Computed values

In2GaAl3N6 [P3m1, no. 156], neutral H at an interstitial site, 36-atom host supercell, chemical potentials taken from the elemental phases by DFT-r2SCAN (remark: doubtful: it includes the strain energy of another functional's geometry) → defect formation enthalpy ΔHf 1.72 eV
Ga6P3AsSb2 [Pm, no. 6], Si-for-P substitution (site 2 of 3), on 1 of 6 sublattice sites by DFT-PBEsol → lattice parameter a 7.059 Å, lattice constant b 3.963 Å, lattice parameter c 9.941 Å, avg. dopant–NN distance (4 neighbors) 2.392 Å, change in average atomic volume 0.101 %
SnCuO2 [P4mm, no. 99], atomically thin sheet, 3 monolayers by PBE+D3(BJ) → workfunction 5.12 eV
Ti2CS [P6_3/mmc, no. 194], (11-20)-oriented surface, film thickness 7.9 Å by DFT (LDA) → workfunction 4.09 eV
Na2AuSn [F-43m, no. 216], neutral Au-on-Na antisite defect (next to 4 Na and 4 Sn), 32-atom host supercell, chemical potentials taken from the elemental phases by SevenNet-0 (machine-learned potential) → defect formation enthalpy ΔHf -0.27 eV
Zr3Ge3N8 [R3, no. 146] by DFT-PBE → lattice parameter a 10.04 Å, lattice parameter c 6.603 Å
Sn2GeSe6 [P-31m], sheet, 2 layers by rev-vdW-DF2 → valence band maximum below the vacuum level 6.08 eV
3R-GaSe by rVV10 → atomic volume 25.6 A^3/atom [observed: GaSe (P63/mmc): volume = 24.24 Å³/atom (diffraction)]